| formula | space group | system | theory | remark | result | expt. |
|---|---|---|---|---|---|---|
| InSb2Se4Br | C2/m | - | optB88-vdW | - | a 21.047 Å; cell parameter along the b axis 4.066 Å; length of lattice vector c 12.081 Å; β 118.62 deg | a = 20.772, b = 4.002, c = 11.939 Å (293 K, X-ray diffraction, on the paper's own axes) |
| monoclinic cerium orthophosphate | - | - | revPBE, Reuss's bound, as under hydrostatic pressure | - | bulk modulus K 86 GPa | bulk modulus 121 GPa (polycrystal) |
| C15 LaRu2 | - | - | r2SCAN | - | spin magnetic moment of La 0.03 μB; spin magnetic moment of Ru 0.17 μB | - |
| lead(II) metasilicate (PbSiO3) | P2/c | - | HSE06 | - | formation energy per atom -2.23 eV atom⁻¹ | formation enthalpy -273.83 kcal/mol, or -2.3749 eV/atom (alamosite) |
| Cs2Ag2TiS4 | P42/mcm | - | r2SCAN | - | a 6.058 Å; length of lattice vector c 13.796 Å | a = 6.024, c = 13.566 Å (153 K, diffraction) |
| YVO4 | I41/amd | - | RPBE | - | low-frequency dielectric constant 13.8 | static permittivity 11.03 (polycrystal, microwave TE01δ resonator) |
| YbP | Fm-3m | - | LDA | - | elastic stiffness constant C33 209 GPa; elastic stiffness constant C44 27.6 GPa; elastic stiffness constant C66 27.6 GPa | C44 62 GPa (NaCl structure, single crystal, Brillouin scattering) |
| CsCl-type NiGa | - | - | PBE | - | formation energy per atom -0.35 eV atom⁻¹ | formation enthalpy -89.81 kJ/mol (powder, 298 K, direct synthesis calorimetry) |
| Y2Fe14B | P4_2/mnm | - | LDA | - | spin magnetic moment of Y 0.05 μB; spin magnetic moment of Fe 1.61 μB; spin magnetic moment of B 0.03 μB | ordered moment 2.4 μB (for Fe, 8j1 site, neutron diffraction) |
| Dy4GaSbS9 | Aea2 | - | r2SCAN+rVV10 | - | a 13.439 Å; cell parameter along the b axis 13.765 Å; length of lattice vector c 13.986 Å | a = 13.476, b = 13.81, c = 14.011 Å (293 K, diffraction, on the paper's own axes) |
| In2BP3O12 | P6_3/m | r²SCAN-relaxed geometry | HLE17 | - | calculated bandgap 4.90 eV | - |
| Cs2NaBiCl6 | Fm-3m | - | PBE | - | formation energy per atom -1.65 eV atom⁻¹ | - |
| senarmontite (diantimony trioxide) | - | - | HSE06+D3 | - | formation energy per atom -1.29 eV atom⁻¹ | formation enthalpy -336.8 kcal/mol for Sb4O6 (senarmontite, cubic, 298 K) |
| tellurantimony (antimony tritelluride) | - | - | r2SCAN | - | formation energy per atom -0.13 eV atom⁻¹ | formation enthalpy -56.5 kJ/mol (rhombohedral, 298 K) |
| zinc telluride (ZnTe) | - | - | revPBE+D3 | - | cell volume per atom 27.7 A^3/atom | volume 28.22 Å³/atom (diffraction) |
| hexagonal YAlO3 | P63/mmc | - | r2SCAN | - | formation energy per atom -3.52 eV atom⁻¹ | YAlO3 (perovskite, Pnma): formation enthalpy -1813.4 kJ/mol (298 K) |
| cadmium(II) telluride (CdTe) | - | - | revPBE+D3 | of the electrons alone, at long wavelengths | n 2.89; birefringence δ 0.000 | refractive index 2.84 (at 1000 nm, wavelength approximate) |
| La3Te4 | I-43d | - | r2SCANh | - | Θ_D 180 K | Debye temperature 205 K (calorimetric, low-temperature heat capacity) |
| Ti5Ge3 | P63/mcm | - | r2SCAN+D3 | - | spin magnetic moment of Ti 0.00 μB | - |
| L12 TaRh3 | Pm-3m | - | BEEF-vdW | - | formation energy per atom -0.59 eV atom⁻¹ | - |
| AlB2-type yttrium disilicide | - | - | PBE | - | cell volume per atom 19.2 A^3/atom | volume 17.71 Å³/atom (diffraction) |
| CsTi3Bi5 | P6/mmm | - | LAK | - | bulk modulus K 24 GPa | - |
| LaV2Al20 | Fd-3m | - | PBE | - | cell volume per atom 16.9 A^3/atom | volume 16.99 Å³/atom (293 K, diffraction) |
| D88 pentatitanium trisilicide | - | - | SCAN | - | formation energy per atom -0.79 eV atom⁻¹ | formation enthalpy -580 kJ/mol (298 K) |
| YGa2 | P6/mmm | - | HSE06 | - | cell volume per atom 21.0 A^3/atom | volume 21.10 Å³/atom (diffraction) |
| KGaSnSe4 | I222 | on the r2SCAN+rVV10 structure | an optimally tuned hybrid with spin-orbit coupling | - | calculated bandgap 3.22 eV | KGaSnSe4 (γ, cubic, Pa-3): band gap 2.1 eV |
| copper(I) chromite (CuCrO2) | R-3m | - | revPBE | without LO-TO splitting | maximum zone-center phonon frequency (no LO-TO splitting) 634 cm^-1 | highest zone-centre phonon 702.7 cm⁻¹ (3-layer polytype, powder, Raman) |
| ZnB12O14(OH)10 | P21/c | - | HSE06 | - | formation energy per atom -2.03 eV atom⁻¹ | - |
| frankdicksonite (barium difluoride) | - | - | r2SCAN+D4 | - | elastic stiffness constant C33 95.1 GPa; elastic stiffness constant C44 26.5 GPa; elastic stiffness constant C66 26.5 GPa | C44 25.35 GPa (cubic, single crystal, 298 K) |
| orthorhombic CaZrO3 | Pnma | - | revTPSS | - | isotropic modulus of rigidity 88.8 GPa; isotropic Young's modulus 224 GPa; Poisson coefficient ν in the isotropic approximation 0.260; elastic stiffness constant C11 296 GPa; elastic stiffness constant C12 86.3 GPa; elastic stiffness constant C13 113 GPa | Young's modulus 180 GPa (ceramic) |
| K3NaSn3Se8 | P4/nbm | - | r2SCAN0 | - | formation energy per atom -0.97 eV atom⁻¹ | - |
| LiF | Fm-3m | - | PBE0 | - | highest zone-center phonon frequency with LO-TO splitting 651 cm^-1; ω_LO(Γ) 651 cm^-1 | zone-centre LO phonon 660 cm⁻¹ (NaCl structure, 298 K, IR reflectivity analysis) |